{"compound": "TiGa3", "space_group": "Pm-3m", "system": "(111) surface, 4.5 Å film", "method": "PET-OMat-S (machine-learned potential)", "E_surf [J m-2]": 0.85}
{"compound": "In3GaAs2Sb2", "space_group": "Cm", "system": "(010) surface, 6.6 Å film", "method": "DFT (r2SCAN)", "E_surf [J m-2]": 0.54}
{"compound": "Ag3O4", "space_group": "P2_1/c, No. 14", "system": "Ag-site Au (Au_Ag) (site 2 of 2), 8.33% Au substitution", "method": "DFT (PBEsol)", "remark": "doubtful", "density of electronic states g(E) within roughly 0.4 eV on either side of the Fermi level [states/eV per atom]": 0.410}
{"compound": "Ga8Se7S", "space_group": "P1", "system": "neutral H interstitial, 32-atom cell", "method": "PBE+D3", "remark": "doubtful", "theoretical largest energy gap near the Fermi level [eV]": 0.544}
{"compound": "Ta2WMoAl12", "space_group": "Pmmm", "method": "MACE-MPA-0 (machine-learned potential)", "formation energy per atom [eV/atom]": -0.30}
{"compound": "As2Nb3P2Ta", "space_group": "Pmm2, No. 25", "system": "P-site S (S_P) (next to 6 Nb), 12.5% S substitution", "method": "DFT (r2SCAN)", "density of electronic states g(E) within roughly 0.4 eV on either side of the Fermi level [states/eV per atom]": 0.253}
{"compound": "CoFe", "space_group": "Cmme", "system": "(010) surface, 4.0 Å film", "method": "MACE-MPA-0 (machine-learned potential)", "E_surf [J m-2]": 2.26}
{"compound": "C2MnV", "space_group": "P-6m2, No. 187", "system": "(11-20) slab, slab thickness = 5.4 Å", "method": "DFT (PBEsol)", "remark": "doubtful", "average nearest-neighbor distance [Å]": 1.908, "distance between the top and bottom atomic planes of the slab [Å]": 3.980, "smallest interatomic separation [Å]": 1.836}
{"compound": "beta-GaSe", "space_group": "P6_3/mmc, No. 194", "system": "two-dimensional crystal, 4-layer-thick film", "method": "PBEsol+D3(BJ)+SOC", "EA [eV]": 4.15, "measured": "GaSe (phase not stated): electron affinity = 3.35 eV"}
{"compound": "LiNaTe4Zn3", "space_group": "P-43m, No. 215", "method": "rSCAN", "theoretical band gap E_g [eV]": 1.73}
{"compound": "rutile HfO2", "system": "(001) slab, slab thickness = 19.4 Å", "method": "SevenNet-0 (machine-learned potential)", "E_surf [J m-2]": 1.77}
{"compound": "Sb2Te3", "system": "neutral Te-on-Sb antisite defect (Te_Sb) in a sheet, 35-site supercell", "method": "DFT (PBE)", "thickness between the outermost atoms [Å]": 7.431, "average outward movement of the atoms coordinating the defect site [Å]": -0.003, "largest displacement of a host atom [Å]": 0.043}
{"compound": "diamond (C)", "system": "(111) slab, 14.4 Å thick hydrogen-passivated film", "method": "DFT (r2SCAN)", "EA [eV]": 0.49}
{"compound": "Mg3SSeTe", "space_group": "P3m1, No. 156", "system": "(11-20) slab, slab thickness = 10.6 Å", "method": "DFT (r2SCAN)", "ionisation energy [eV]": 5.82}
{"compound": "zinc-blende SeZn", "system": "Zn-site Ga (Ga_Zn), substitution level 1/16", "method": "DFT (LDA)", "largest single-site spin moment (m_max) [μB]": 0.279}
{"compound": "BLiSe2", "space_group": "P3m1, No. 156", "system": "(11-20) slab, slab thickness = 8.8 Å", "method": "PBE+D3(BJ)", "ionisation energy [eV]": 4.43}
{"compound": "C2SiW", "space_group": "P3m1, No. 156", "system": "neutral Si-on-C antisite defect (Si_C) (next to 3 Si and 1 W), 32-atom supercell, referenced to the pure elements", "method": "PET-MAD-S 1.6 (machine-learned potential)", "ΔE_f [eV]": 2.58}
{"compound": "B2 AlRu", "space_group": "Pm-3m, No. 221", "method": "DFT (LDA)", "cell parameter a [Å]": 2.958, "measured": "a = 2.992 Å (quoted from Fleischer et al.)"}
{"compound": "CdO", "system": "(001)-oriented film, ~7 Å thick, outermost Cd replaced by Cu", "method": "DFT (PBEsol)", "average nearest-neighbor distance [Å]": 2.121, "thickness between the outermost atoms [Å]": 4.353, "substituent–host NN distance in the slab [Å]": 2.066}
{"compound": "Sc2ZnS4", "space_group": "Fd-3m", "method": "PET-OMAD-S (machine-learned potential)", "formation energy per atom [eV/atom]": -1.64}
{"compound": "ordered TiSi0.5Ge0.5", "space_group": "Pmmm, No. 47", "system": "neutral Ti vacancy (V_Ti) (site 2 of 2), 32-atom supercell, referenced to the pure elements", "method": "DFT (PBE)", "ΔE_f [eV]": 1.62}
{"compound": "ordered InAs0.6Sb0.4", "space_group": "Cm, No. 8", "system": "neutral In vacancy (V_In) (site 1 of 5), 30-atom supercell, referenced to the pure elements", "method": "DFT (PBE)", "remark": "doubtful: it includes the strain energy of another functional's geometry", "ΔE_f [eV]": 1.36}
{"compound": "ordered Cd0.5Hg0.5Te", "space_group": "P3m1, No. 156", "system": "(11-20) slab, slab thickness = 4.7 Å", "method": "PW91", "remark": "doubtful: it includes the strain energy of another functional's geometry", "E_surf [J m-2]": 0.11}
{"compound": "Ta2W2Mo", "space_group": "R3m", "system": "Ti substituting for Mo, 1 in 7", "method": "DFT (PBEsol)", "cell parameter a [Å]": 4.520, "c lattice constant [Å]": 13.79, "average nearest-neighbor distance at the 8-coordinate dopant site [Å]": 2.776, "volume change per atom [%]": 0.109}